DFT results

| compound | symmetry | case | measured | theory | computed E_gap [eV] |
|---|---|---|---|---|---|
| W5Si3 | I4/mcm | +1.6% biaxial strain in the (110) plane, other dimensions held | unstrained W5Si3 (I4/mcm): band gap 0 eV (a metal, no gap) | hybrid DFT (HSE06) | 0.00 |
| VWS4 | C2/m | - | - | HSE06+D3(BJ) | 0.00 |